DFT results

compound	symmetry	case	functional	remark	calculated smallest direct gap [eV]	lab value
Mo3S4Te2	-	two-dimensional structure	PBE0@PBE	-	2.798	-
hexagonal Sc2ZrN2S2	P-6m2	keeping the Lu2ZrN2S2 lattice	HSE	-	1.942	-
ZnAl2O4	Fd-3m	on the lattice of ZnGa2O4	HSE03	-	4.943	-
tetragonal AgH2N	P42/ncm	-	HSEsol	-	0.675	-
ordered AlSe0.5S0.5	-	two-dimensional structure	HSE	-	3.520	-
Ba2TiSnO6	Amm2	-	GGA-PBE	-	2.028	-
orthorhombic KLaHf2O6	Amm2	relaxed from orthorhombic Amm2	PW91	-	3.817	-
trigonal Ga2AlN3	P3m1	uniaxial strain ∥ [0001]: +2.4%, transverse dimensions constant	LDA	-	2.221	Ga2AlN3 (alloy, P63mc): band gap = 4.09 eV (film, photoluminescence peak)
B6N5P	Cm	+2% biaxial strain in the (010) plane	GFN1-xTB (tight binding)	-	3.237	-
trigonal Zn2NCl	P3m1	ε_biax = +3% in the (0001) plane, all other strains zero	PBE+D3(BJ)	doubtful: the gap is so narrow that the bands may be crossed or inverted	0.073	unstrained Zn2NCl (Pna21): band gap = 3.21 eV
trigonal ordered Ga0.5Al0.5N	P3m1	-	GW (G0W0 from PBE)	-	4.134	-
CaSc2Sn2	P4mm	-	GW (G0W0 from PBEsol)	doubtful: the step to a band edge, which was taken from another method's bands, may not hold here	0.668	-
zinc-blende Si0.5Ge0.5	F-43m	-	GW (G0W0 from PBE)	-	2.470	-
hexagonal ordered W0.25Mo0.75Se2	P-6m2	-	PBE0@PBE	-	2.617	-
WS2	P63/mmc	+1.5% shear strain between [11-20] and [0001]	HSE06@PBE	-	2.362	unstrained WS2 (P63/mmc): smallest direct gap = 1.98 eV (300 K, A exciton transition energy, exciton binding not added)
NaAlSi2O6 jadeite	-	ε_biax = +1.5% in the (001) plane, all other strains zero	GGA-PBE	-	4.987	-
SnWO5	Pmn21	-3.6% uniaxial strain along [001]	PBE0@PBE	-	3.508	-
monoclinic ordered Ge0.75Si0.25O2	P2	sheared by +3% between the [001] and [010] axes	HSE06@PBE	-	3.874	-
rhombohedral Y6WO12	R-3	-	GGA-PBE	-	3.207	-
tetragonal ZrS2	P42/nmc	-	GGA-PBE	-	0.902	-
anatase TiO2	-	-	HSE	-	3.832	smallest direct gap = 3.5 eV (anatase)
monoclinic Al3B5N8	Cm	under uniaxial strain of -2% in the [100] direction	HSE06@PBE	-	4.529	-
monoclinic SiS2	P21/c	-	B3LYP	-	4.635	-
Ge2Sb2Se2Te3	Cm	+1.5% uniaxial strain along [100], other dimensions held	GGA-PBEsol	doubtful: the gap is so narrow that the bands may be crossed or inverted	0.183	-